First-principles data

* Hf2S2Se4V (space group No. 164), +1.6% uniaxial strain along [0001], other dimensions held: rVV10 net magnetic moment μ 0.1 μB per atom
* Cu2NiSn4 (space group No. 12): DFT (LDA) density of states within about 0.2 eV of the Fermi energy 0.361 states/eV per atom
* Fr3HI2 (space group P-3m1): HSE06+BSE binding energy of the first direct exciton 0.940 eV, spectral position of the lowest-energy bright exciton 2.808 eV, 589 nm refractive index with excitonic contributions included 2.012
* Cu4NiPt5 (space group No. 123): DFT-PBEsol reflectance at 589 nm 68.57 %, refractive index at 589 nm 2.041, k (589 nm) 4.090, refractive index at 193 nm 1.431, k (193 nm) 1.641
* 36H-CSi: r2SCAN+D3(BJ) electron effective mass m* 0.49 m_e [experimental value: CSi (phase not stated): electron mass 0.6 m_e]
* AuPd2CoSn2 (space group P3m1): PET-OMat-S (machine-learned potential) C44 17.84 GPa, Hill-averaged Poisson ratio 0.411, aggregate compressional wave velocity V_P 3.665 km/s, isotropic aggregate V_S 1.425 km/s, θ_D from the mean sound velocity 187.1 K
* RbTaI6 (space group R-3m): DFT-PBEsol (remark: doubtful: it relaxed to a cell whose proportions differ from the given one's by over 8%) calculated E_g 0.6 eV
* Se3Ta2 (space group No. 11), +1.5% biaxial strain in the (100) plane, other dimensions held: PET-OMAD-S (machine-learned potential) strain energy 5.430 meV per atom, average in-plane stress (σ_xx + σ_yy)/2 (tensile > 0) 2.849 GPa
* Pd3C (space group R-3c): PET-OMat-S (machine-learned potential) formation energy 0.1 eV per atom
* NiPt (space group Amm2): MS2 net magnetic moment μ 0.7 μB per atom [experimental value: Ni0.5Pt0.5 (alloy, Fm-3m): saturation moment per atom 0.22 μB (average moment per atom)]
* AuBa2In7 (space group No. 115): DFT-r2SCAN average volume per atom 29 Å^3/atom
* Ge2Pd7V (space group No. 139): DFT-PBEsol density 10.21 g/cm3, mean distance to the closest neighbouring atom 2.537 Å, a-axis lattice constant 3.928 Å, length of lattice vector c 19.84 Å, average Pd-site bond length (first coordination sphere) 2.692 Å
* Al2Hf2O7 (space group C2/m): DD-RSH-CAM calculated lowest direct band-gap energy E_dir 7.045 eV
* IrPtSi2Sr2 (space group No. 115), +5.4% shear strain between [100] and [001]: PET-OMat-S (machine-learned potential) strain energy 4.388 meV per atom, shear stress 0.511 GPa
* Ge3Se4 (space group No. 12): DFT (LDA) density of states within about 0.2 eV of the Fermi energy 0.369 states/eV per atom
* As2In3P (space group No. 123): DFT-r2SCAN formation energy 0.2 eV per atom
* Ga4Sb2SnTe (space group No. 42), +0.8% biaxial strain in the (001) plane: DFT-r2SCAN first-shell Sn bond distance (max.) 2.617 Å, lattice strain Δd/d_0 of the (001) planes -0.672 %
* Nb2Ni2Zn3 (space group No. 12): DFT-r2SCAN a-axis lattice constant 8.684 Å, lattice parameter b 3.927 Å, length of lattice vector c 6.184 Å, density 8.460 g/cm3, mean distance to the closest neighbouring atom 2.442 Å, conventional unit-cell parameter β 111.6 deg
* Mo2NbSe4Te2 (space group No. 187), +1.6% uniaxial strain along [11-20], other dimensions held: TM density of states within about 0.2 eV of the Fermi energy 0.425 states/eV per atom, spin polarization ratio near the Fermi energy 2.57 %, maximum local spin moment 0.226 Bohr magnetons
* CuMgSe2 (space group No. 187): PET-MAD-S 1.6 (machine-learned potential) formation energy -0.7 eV per atom
* β-InSe, -1% biaxial strain in the (0001) plane: r2SCAN+D3(BJ) strain energy 1.686 meV per atom, average in-plane stress (σ_xx + σ_yy)/2 (tensile > 0) -0.889 GPa
* NpGa6 (space group P4/mmm): PET-OMat-S (machine-learned potential) maximum zone-centre vibrational frequency of the computational cell 358.6 cm-1
* As2MnO6 (space group No. 162), spins parallel: DFT-r2SCAN average volume per atom 11 Å^3/atom
* Bi2FeO6Sc (space group No. 148), on the lattice of TiBi2FeO6: LAK net magnetic moment μ 0.5 μB per atom
* AlIrLiV (space group No. 216): optB86b-vdW (remark: without LO-TO splitting) top zone-centre optical mode 477 cm-1
* CuMgMo2O8 (space group No. 3): DFT-r2SCAN mean distance between the copper site and the 6 closest atoms 2.073 Å
* BeMnSe2 (space group No. 115), spins 120° spiral: DFT-PBEsol calculated E_g 1.1 eV
* A15 CoV3, +1% biaxial strain in the (110) plane: HISS density of states within about 0.2 eV of the Fermi energy 0.259 states/eV per atom, strain energy 3.217 meV per atom, average in-plane stress (σ_xx + σ_yy)/2 (tensile > 0) 4.204 GPa
* CoGeTi (space group No. 186): TM density of states within about 0.2 eV of the Fermi energy 1.030 states/eV per atom, ΔE relative to P-62m 57.20 meV per atom
* Zr2CrMnCo2 (space group Cmcm): DFT-PBEsol (remark: doubtful) calculated E_g 0.0 eV
* Pb2S6Sn3Zn (space group No. 12): DFT-PBEsol formation energy -0.5 eV per atom
* CClN (space group No. 59), at 3 GPa: rVV10 minimum optical phonon frequency ω_min at the Γ point (imaginary modes negative) 97.38 cm-1